Simulation summary

HSE06 predicts that CsLiSnCl₆ (P312) has a cell parameter a of 6.609 Å, a c of 7.817 Å, a theoretical density of 2.647 g cm⁻³, an average nearest-neighbour interatomic distance of 2.582 Å and a mean bond length at the Cl site for 2-fold coordination of 2.522 Å.
As measured, Co2Si (Pnma) has a volume of 10.89 Å³/atom (diffraction). PBEsol predicts that Co2Si (Fm-3m) has a V/N of 11.8 Å3/atom.